AgKH3 (#139) / GW (G₀W₀@r2SCAN) / calculated smallest direct gap: 1.144 eV
ScBaGeF (#129) / HSE06 / calculated smallest direct gap: 1.426 eV
HgTa2O6 (P42/mnm) / WC / calculated smallest direct gap: 2.316 eV
In7Te10 (#155) / evGW0@PBEsol / calculated smallest direct gap: 1.833 eV
Sn2Os3Nb2 (#160) / HSE06 / calculated smallest direct gap: 1.477 eV
SnPb3Cd2S6 (#156), on the lattice of Mg2Pb3SnS6 / N12-SX / calculated smallest direct gap: 0.968 eV
AlPb2NbO6 (Amm2) / PBEsol / calculated smallest direct gap: 1.332 eV
wolframite-type MgWO4 (P2/c), -0.5% uniaxial strain along [010] / HSE06 / calculated smallest direct gap: 4.998 eV / strain-induced change in total energy: 0.192 meV per atom / axial stress under uniaxial loading (tensile positive): -0.906 GPa; vs measured: MgWO4 (P2/c): optical gap = 4.17 eV (at an unstated temperature, by ultraviolet–visible spectroscopy, on a sample made by solid-state reaction)
SnZnAsP (#24), +2.4% uniaxial strain along [100] / GW (G₀W₀@r2SCAN) / calculated smallest direct gap: 1.041 eV
C2H6Hg (#14), at 1 GPa / DD-r2SCANH / calculated smallest direct gap: 6.774 eV
ordered Sr0.25Ba0.75TiO3 (#38) / HSE12 / calculated smallest direct gap: 3.750 eV
rhombohedral AlBiO3 (#161), -2.4% uniaxial strain along [11-20] / MGGAC / calculated smallest direct gap: 3.445 eV
ordered Ba0.25Ca0.75O (#221), on the lattice of SrCa3O4 / HSE06 / calculated smallest direct gap: 3.489 eV / GH: 70.49 GPa / VRH Young's modulus: 181.5 GPa / C12: 78.39 GPa / C44: 57.36 GPa / transverse acoustic velocity vT in polycrystalline form: 3.955 km/s
Ag2Zn2AlGaSe6 (P1), -1.5% uniaxial strain along [010] / HSE06 / calculated smallest direct gap: 1.369 eV / directional harmonic mean hole mass ⟨1/mh*⟩⁻¹: 0.815 m_e / strain-induced change in total energy: 1.088 meV per atom / axial stress under uniaxial loading (tensile positive): -0.944 GPa
ordered CaSrSi0.5Ge0.5 (#115) / HSE06 / calculated smallest direct gap: 0.873 eV
HgS (R3m) / HSE06 / calculated smallest direct gap: 0.439 eV; vs measured: HgS (P3121): band gap = 2.0 eV (red form)
PtSnTiS6 (#156), +1.6% biaxial strain in the (0001) plane, other dimensions held / rSCAN / calculated smallest direct gap: 0.555 eV
rocksaline WMgN2 / r2SCANh / calculated smallest direct gap: 2.398 eV
HgLiRbSe2 (#119) / PBEsol+SOC / calculated smallest direct gap: 0.613 eV
ordered Sc2Se1.5Te1.5 (#166), +1.5% biaxial strain in the (0001) plane, other dimensions held / r2SCAN+D3(BJ) / calculated smallest direct gap: 1.382 eV
Cd2Cu2Ba2Te5 (#12) / DD-RSH-CAM / calculated smallest direct gap: 1.831 eV
C6H11AuCl2S3 (#19), +1% uniaxial strain along [001] / DD-RSH-CAM / calculated smallest direct gap: 6.390 eV
Ti4Pb2O9F2 (#12), +1% biaxial strain in the (010) plane / GLLB-SC / calculated smallest direct gap: 4.417 eV
AgAlS2 (silver aluminium sulfide) (#156), -0.5% uniaxial strain along [11-20] / AM05 / calculated smallest direct gap: 1.920 eV; vs measured: unstrained AgAlS2 (I-42d): band gap = 3.13 eV (single crystal, room-temperature gap)
ordered Hf0.25Ti0.75O2 (#8), +2% biaxial strain in the (100) plane / GW (G₀W₀@PBE) / calculated smallest direct gap: 4.133 eV
ordered Cs0.5Rb0.5HCl2 (#97), at 0.5 GPa / r2SCAN / calculated smallest direct gap: 6.176 eV
Na2H11PO8 (#31), -1.5% uniaxial strain along [100] / LDA / calculated smallest direct gap: 5.478 eV
RhNaSe2 (#166) / HSE06 / calculated smallest direct gap: 1.820 eV
Ag2TlRbTe2 (#164), on the lattice of RbKAg2Te2 / HSE06 / calculated smallest direct gap: 1.150 eV
ordered Zn0.25Cd0.75Te0.25Se0.75 (#160) / HSE06 / calculated smallest direct gap: 1.481 eV / directional harmonic mean hole mass ⟨1/mh*⟩⁻¹: 0.270 m_e
Ge2S5 (C2/m) / r2SCAN0 / calculated smallest direct gap: 2.957 eV
RuTeSe (#10) / HSE06 / calculated smallest direct gap: 0.879 eV